First-principles data

VZr2TaSi4 in Pmm2 was studied in DFT (PBEsol), where its density equals 6.859 g/cm³, its mean distance to the nearest neighbour equals 2.632 Å, its lattice constant a equals 3.599 Å, its lattice constant b equals 7.662 Å, its lattice constant c equals 4.624 Å and its mean distance from the V site to its 12 nearest neighbours equals 2.838 Å.

Within rVV10, trigonal Re₂SSe₂Te in P3m1 is found to have a density of 8.874 g/cm³, a mean distance to the nearest neighbour of 2.545 Å, a lattice constant a of 3.382 Å, a lattice constant c of 13.04 Å and a mean distance from the Re site to its first shell of neighbours of 2.502 Å.

Within DFT (PBEsol), tetragonal Sr₂HfTiO₆ in P4/mmm is found to have a density of 6.463 g/cm³, a mean distance to the nearest neighbour of 2.126 Å, a lattice constant a of 4.009 Å, a lattice constant c of 7.953 Å and a mean distance from the Hf site to its 6 nearest neighbours of 2.026 Å.

hexagonal boron phosphide (BP) in P-6m2 was studied in rev-vdW-DF2, where its density equals 2.173 g/cm³, its mean distance to the nearest neighbour equals 1.853 Å, its lattice constant a equals 3.210 Å, its lattice constant c equals 7.156 Å and its mean distance from the P site to its 3 nearest neighbours equals 1.853 Å. As measured, BP (cubic, F-43m) has a density of 2.97 g/cm³.

Within DFT (PBEsol), tetragonal ZrTiSe₄ in P-4m2 is found to have a density of 5.727 g/cm³, a mean distance to the nearest neighbour of 2.615 Å, a lattice constant a of 4.501 Å, a lattice constant c of 6.510 Å and a mean distance from the Se site to its 2 nearest neighbours of 2.615 Å.

Within DFT (PBE), RbVF3 in P63/mmc is found to have a density of 3.543 g/cm³, a mean distance to the nearest neighbour of 2.283 Å, a lattice constant a of 6.059 Å, a lattice constant c of 5.702 Å and a mean distance from the F site to its 2 nearest neighbours of 2.094 Å.

Within DFT (PBE), TiSiC2 in P3m1 is found to have a density of 3.495 g/cm³, a mean distance to the nearest neighbour of 1.944 Å, a lattice constant a of 3.216 Å, a lattice constant c of 10.60 Å and a mean distance from the Ti site to its 4 nearest neighbours of 2.019 Å.

orthorhombic ScPtZn in Cmcm was studied in DFT (PBEsol), where its density equals 10.10 g/cm³, its mean distance to the nearest neighbour equals 2.662 Å, its lattice constant a equals 4.230 Å, its lattice constant b equals 9.121 Å, its lattice constant c equals 5.208 Å and its mean distance from the Pt site to its 11 nearest neighbours equals 2.799 Å. Measurements on it find a = 4.253, b = 9.184, c = 5.233 Å (single crystal, single-crystal X-ray diffraction, on the paper's own axes).

trigonal ZnAl₂ in P-3m1 was studied in DFT (PBEsol), where its density equals 4.247 g/cm³, its mean distance to the nearest neighbour equals 2.789 Å, its lattice constant a equals 2.796 Å, its lattice constant c equals 6.894 Å and its mean distance from the Zn site to its 12 nearest neighbours equals 2.792 Å.

rhombohedral CaHgF₃ in R3c was studied in DFT (PBEsol), where its density equals 6.019 g/cm³, its mean distance to the nearest neighbour equals 2.298 Å, its lattice constant a equals 6.098 Å, its lattice constant c equals 15.30 Å and its mean distance from the F site to its first shell of neighbours equals 2.244 Å.

rhombohedral Ca₃ZnO₄ in R-3m was studied in DFT (r2SCAN), where its density equals 4.070 g/cm³, its mean distance to the nearest neighbour equals 2.319 Å, its lattice constant a equals 3.321 Å, its lattice constant c equals 31.99 Å and its shortest distance from Zn to another atom equals 2.235 Å.

orthorhombic AlB₅P₆ in Amm2 was studied in rev-vdW-DF2, where its density equals 2.179 g/cm³, its mean distance to the nearest neighbour equals 1.890 Å, its lattice constant a equals 7.030 Å, its lattice constant b equals 3.296 Å, its lattice constant c equals 17.56 Å and its mean distance from the P site to its first shell of neighbours equals 1.888 Å.